DFT-PBEsol run on alpha-Zr [P63/mmc] finished: cell volume per atom = 22.5 Å^3/atom; vs experimental value: volume 23.28 Å³/atom (diffraction)
DFT-PBEsol run on Nb6InPb [Pm-3, no. 200], +3% biaxial strain in the (001) plane finished: ρ = 9.605 g cm⁻³, average nearest-neighbor distance = 2.677 Å, min. In–1NN distance = 2.932 Å, d_max from In to its first coordination shell = 3.007 Å, strain along the (001) plane normal = -2.423 %
DFT-PBEsol run on Na4LiF5 [R-3m], +0.5% uniaxial strain along [0001] finished: a-axis length = 3.192 Å, c-axis length = 39.61 Å, ρ = 2.764 g cm⁻³, average nearest-neighbor distance = 2.254 Å, min. Na–1NN distance = 2.298 Å, d_max from Na to its first coordination shell = 2.299 Å
DFT-PBE run on Fe3Pt2 [P4/mmm, no. 123] finished: cell volume per atom = 13.6 Å^3/atom
DFT-r2SCAN run on zinc-blende BP [F-43m] finished: melting temperature = 2501 K; vs experimental value: melting point 2530 °C
DFT-PBE run on TlGeN2 [P63/mmc, no. 194] finished: electronic DOS in a window of about ±0.2 eV centered on the Fermi energy = 0.334 states/eV per atom
DFT-r2SCAN run on PtZrTiS6, nanosheet, +0.75% biaxial strain in its plane finished: average nearest-neighbor distance = 2.438 Å, thickness between the outermost atoms = 2.820 Å, min. S–1NN distance = 2.419 Å, d_max from S to its first coordination shell = 2.568 Å
MACE-MPA-0 (machine-learned potential) run on YAlO3 (yttrium orthoaluminate) [R32, no. 155], +2.4% uniaxial strain along [1-100], other dimensions held finished: strain-induced change in total energy = 6.099 meV/atom, σ_uniaxial (tensile > 0) = 6.746 GPa